Calculated properties

r²SCAN run on Zr₄BN₂ (Cmcm, no. 63), F_N center, 1 in 12 finished: cell parameter a = 3.329 Å, b = 10.75 Å, unit-cell parameter c = 11.21 Å, average distance from the dopant site to its 6 nearest neighbors = 2.408 Å, volume change per atom = 0.449 %
HSE06 run on TiSi2-type Al₂Ru, Pt_Al center, 1 in 16 finished: computed HOMO-LUMO energy gap ΔE_HL = 0.000 eV
LAK run on C15 NbCr2 (Fd-3m), In substituting for Nb, 1 in 8 (remark: doubtful: it includes the strain energy of another functional's geometry) finished: energy of substitution = 0.56 eV
PBEsol run on Pt₅MgP (P4/mmm, no. 123), Cl_P center, 1 in 4 finished: near-Fermi-level density of states (DOS, window half-width ≈ 0.4 eV) = 0.438 states/eV per atom
LDA run on NiPd₅ (P4/mmm, no. 123) finished: near-Fermi-level density of states (DOS, window half-width ≈ 0.2 eV) = 1.945 states/eV per atom, spin polarization ratio near the Fermi energy = -31.79 %, largest local spin magnetic moment μ_spin = 0.851 Bohr magnetons
HSE06 run on GaTi₂C (R-3m, no. 166) finished: near-Fermi-level density of states (DOS, window half-width ≈ 0.2 eV) = 0.241 states/eV per atom, average v_F = 6.015 10⁵ m/s
HSE06 run on AlRh₂Ta(110) slab (P4/mmm, no. 123), 10.2 Å film finished: near-Fermi-level density of states (DOS, window half-width ≈ 0.2 eV) = 0.473 states/eV per atom
rMS-RPBEl run on FrAsSe₃ (P2₁, no. 4) finished: electron effective mass = 0.73 m_0
PBEsol run on SrS₂ (C2/c, no. 15), Sᵢ⁰ center, 24-atom cell, Sr-rich finished: E_f = 3.22 eV
r2SCAN+SOC run on Mo₅Ta₃(100) slab (I4mm, no. 107), 6.7 Å film (remark: doubtful: it includes the strain energy of another functional's geometry) finished: specific surface energy = 3.09 J m⁻²
PBEsol run on A15 W₃Si, v_Si⁰ center, 32-atom cell, Si-rich finished: E_f = 3.06 eV
TPSS run on ordered AlP₀.₂As₀.₂Sb₀.₆ (R3m, no. 160) finished: electron effective mass = 0.15 m_0
r2SCAN+D3(BJ) run on Y4Ag4SeS3Te4 (Pm) finished: volume per atom = 25.7 Å3/atom
r²SCAN run on ScTeI, P_Te center in a sheet, 1 in 12 finished: cell parameter a = 4.046 Å, b = 5.797 Å, thickness excluding van der Waals radii = 6.526 Å, average distance from the dopant site to its 4 nearest neighbors = 2.598 Å, relative change in area per atom = -2.239 %
rVV10 run on CaRuO3 (Cmcm) finished: near-Fermi-level density of states (DOS, window half-width ≈ 0.4 eV) = 0.708 states/eV per atom
PBEsol run on Bi₄MgO₈ (P-1, no. 2), F_O center (next to 3 Bi), 1 in 16 (remark: doubtful: the moment doesn't fit the electron count, so bands are partly filled on this k-mesh) finished: total magnetization of the cell = 0.555 Bohr magnetons, largest local spin magnetic moment μ_spin = 0.098 Bohr magnetons
PBEsol run on ZnLi₄N₂(11-20) slab (R-3m, no. 166), 7.2 Å film finished: specific surface energy = 0.84 J m⁻²
PET-OMat-S (machine-learned potential) run on Ni₂Pt (I4₁/amd, no. 141) finished: volume per atom = 12.5 Å3/atom
HSE06 run on AuLaSb (P6₃/mmc, no. 194), As_Sb center, 1 in 12 finished: energy of substitution = 0.03 eV
PBEsol run on Al₄NiLa₂Ge₂ (I4/mmm, no. 139), Y_La center, 1 in 8 (remark: doubtful: it relaxed to a cell whose proportions differ from the given one's by over 8%) finished: energy of substitution = -0.10 eV
r²SCAN run on Sc₅SeS₅(100) slab (C2/m, no. 12), 16.4 Å film finished: mean nearest-neighbor separation = 2.531 Å, height difference between the highest and lowest nuclei in the film = 15.09 Å, min. internuclear distance = 2.418 Å
PBEsol run on ZnTi₈(110) slab (I4/mmm, no. 139), 12.2 Å film finished: electron work function = 4.19 eV
HSE06 run on FeSi-type RuSi, vanadium atom occupying a ruthenium lattice site, 1 in 16 finished: computed width of the largest electronic gap close to E_F = 0.582 eV, computed HOMO-LUMO energy gap ΔE_HL = 0.582 eV, total magnetization of the cell = 3 Bohr magnetons, largest local spin magnetic moment μ_spin = 2.035 Bohr magnetons [observed: undoped RuSi (P213): band gap = 0.26 eV (electrical transport)]
sX-LDA run on Na₂CN₂ (C2/m, no. 12) finished: computed direct band gap = 3.635 eV
HSE06 run on Ag₃Pt (Pm-3m, no. 221), Sb_Ag center, 1 in 24 finished: near-Fermi-level density of states (DOS, window half-width ≈ 0.4 eV) = 0.213 states/eV per atom
PBEsol run on Pd2Te3 (R-3c), (10-11) surface, 8.6 Å film finished: computed band gap = 0.00 eV
HSE06 run on Al₈Cu₂IrRu (P422, no. 89), Co_Cu center (next to 8 Al and 2 Ru), 1 in 8 finished: energy of substitution = -0.48 eV
r2SCAN+SOC run on YB2C (Pbam), S substituting for B (next to 1 B and 2 C), 1 in 16 finished: near-Fermi-level density of states (DOS, window half-width ≈ 0.4 eV) = 0.210 states/eV per atom
PBEsol run on InZrSc (P6₃/mmc, no. 194) finished: formation energy from the elements = -0.36 eV/atom
r2SCAN+rVV10 run on NiCo₃Ti₂Si₃Ge (P1, no. 1) finished: computed band gap = 0.00 eV
rVV10 run on Sn₆Nb₆Ca (P6/mmm, no. 191), Cd_Sn center (site 1 of 3), 1 in 12 (remark: doubtful: it includes the strain energy of another functional's geometry) finished: energy of substitution = 1.25 eV
r²SCAN run on ordered Sc₀.₄In₀.₂Ga₀.₄N (C2/m, no. 12) (remark: doubtful) finished: electron effective mass = 1.35 m_0